Calculated properties

[HSE06] WMoSe4 (space group P-6m2), +3% biaxial strain in the (0001) plane: calculated band gap = 1.03 eV; vs measured: Mo0.5W0.5Se2 (monolayer, P63/mmc): optical gap 1.57 eV (monolayer, 300 K, photoluminescence)
[SevenNet-l3i5 (machine-learned potential)] orthorhombic MnFe₂Pd₄Ni₅ (space group Pmm2): lowest optical phonon at the zone centre (negative if imaginary) = 78.42 cm⁻¹
[PBE] orthorhombic Ru₃Ni₃P₄ (space group Pmm2), +0.8% uniaxial strain along [001]: density of states within about 0.2 eV of the Fermi level = 0.595 states/eV per atom, energy relative to the unstrained cell = 1.483 meV/atom, uniaxial stress, positive in tension = 0.891 GPa
[PBE] PtTe₂, ultrathin sheet, +2.25% uniaxial strain along a shortest lattice vector: mean distance to the nearest neighbour = 2.712 Å, height between the outermost atoms = 2.763 Å, shortest distance from Te to its first shell of neighbours = 2.712 Å, longest distance from Te to its first shell of neighbours = 2.730 Å, transverse strain in the plane = -0.613 %
[PBEsol] cubic Mg₃CuO₄ (space group Pm3̄m), +1% biaxial strain in the (001) plane, other dimensions held: density of states within about 0.2 eV of the Fermi level = 0.175 states/eV per atom, energy relative to the unstrained cell = 1.865 meV/atom, mean in-plane stress, positive in tension = 3.768 GPa
[MACE-MPA-0 (machine-learned potential)] CdZn3Se3Te (space group Cm), -1.2% uniaxial strain along [010]: energy relative to the unstrained cell = 0.610 meV/atom, uniaxial stress, positive in tension = -0.611 GPa
[PBE] trigonal WMo₂VS₈ (space group P3m1), -1.5% biaxial strain in the (0001) plane: density of states within about 0.4 eV of the Fermi level = 0.175 states/eV per atom, spin polarisation near the Fermi level = -14.27 %, largest spin moment on one atom = 0.552 μB
[rev-vdW-DF2] CdPbO2 (space group P4mm): hole mass (harmonic mean over directions) = 1.071 m_e
[mBJ] orthorhombic Sr₃HfTi₂O₉ (space group Cmmm) (remark: doubtful: the result may have an error that comes from the set-up or the analysis): mean electron effective mass = 0.99 m_e
[PBEsol] hexagonal Ni₂PAs (space group P6̄m2), +1% biaxial strain in the (0001) plane: strain normal to the (0001) plane = -0.887 %
[r2SCAN] tetragonal Pb₂ZrNbO₆ (space group P4/mmm) (remark: doubtful: it includes the strain energy of another functional's geometry): formation energy = -2.45 eV/atom
[SevenNet-0 (machine-learned potential)] In2Ga3Al3N8 (space group Cm): shear modulus (Hill average) = 82.77 GPa, Young's modulus (Hill average) = 214.4 GPa
[PBEsol] VWN2 (space group Amm2), +3% uniaxial strain along [001]: density of states within about 0.2 eV of the Fermi level = 0.506 states/eV per atom, energy relative to the unstrained cell = 15.29 meV/atom, uniaxial stress, positive in tension = 17.43 GPa
[mBJ] rutile ZnF₂ (space group P4₂/mnm), +1.6% uniaxial strain along [100]: mean electron effective mass = 0.58 m_e
[AM05] Hf3ZrN2 (space group Amm2), at 10 GPa: volume = 14.6 Å³/atom
[AM05] tetragonal CoAl₂ (space group I4/mmm): volume = 14.6 Å³/atom